Simulation summary

Cs₂PtH₄ [I4/mmm] / PBEsol / bulk modulus: 14 GPa
Al3P2As [I-4m2] / PBEsol / bulk modulus: 82 GPa
Y₂SSe₂ [R3̄m] / LDA / bulk modulus: 36 GPa
Cs2SeI4 [I4/mmm] / PBEsol / bulk modulus: 8 GPa
Ti₂TaAl₉ [Fmmm] / PBEsol / bulk modulus: 121 GPa
CuAgHgSiTe₄ [I4̄] / LDA / bulk modulus: 56 GPa
TiNbMoAl₅ [P4/mmm] / PBEsol / bulk modulus: 135 GPa
NaBaAs [F4̄3m] / vdW-DF-C09 / bulk modulus: 29 GPa
NbZn₂Ga [P4/mmm] / SevenNet-l3i5 (machine-learned potential) / bulk modulus: 124 GPa
Fr₂AuCl₅ [P4/mmm] / r²SCAN (remark: doubtful: it relaxed to a cell whose proportions differ from the given one's by over 8%) / bulk modulus: 11 GPa
MgTiNi₂ [Fm3̄m] / PET-OMat-S (machine-learned potential) / bulk modulus: 125 GPa
RbCsZn₂P₂ [P3̄m1] / PBEsol / bulk modulus: 39 GPa
Ca₂IrAgC [P4/mmm] / PBEsol / bulk modulus: 83 GPa
beta-sodium azide / SevenNet-0 (machine-learned potential) / bulk modulus: 27 GPa [lab value: NaN3 (C2/m): bulk modulus 17.56 GPa (equation of state)]
Nb₃Te₂ [I4/mmm] / rVV10 / bulk modulus: 62 GPa
stannite AZTS / PET-OMAD-S (machine-learned potential) / bulk modulus: 64 GPa
CsNa2LaI6 [R3] / PBEsol / bulk modulus: 11 GPa
Li₂HfZn₃ [P4/mmm] / PET-OMAD-S (machine-learned potential) / bulk modulus: 53 GPa
FrCdI₂Cl [P4/mmm] / LDA+SOC / bulk modulus: 31 GPa
BaMg₂AgAl [I4mm] / PBEsol / bulk modulus: 40 GPa
Al4Nb7Mo [I4/mmm] / PBEsol / bulk modulus: 169 GPa
ScIn₂N₃ [P3m1] / PET-MAD-S 1.6 (machine-learned potential) / bulk modulus: 135 GPa
In₄As₂PSb [I4̄] / PET-OMAD-S+D3(BJ) (machine-learned potential) / bulk modulus: 57 GPa
Li₂ZnSnSeTe₃ [Cm] / MACE-MPA-0 (machine-learned potential) / bulk modulus: 28 GPa